Task: estimate the r2SCAN result for a (001)-oriented AgCu₂O₁₀S₂ surface [C2/m] (outermost layer a half layer of AgO₂, subsurface S).
Answer: direction-averaged surface stress (tensile positive) -0.2 N/m

Task: estimate the r2SCAN result for W3O7(PO4) [P212121].
Answer: volume 14 Å³/atom
When it is measured, the volume is 13.63 Å³/atom (diffraction).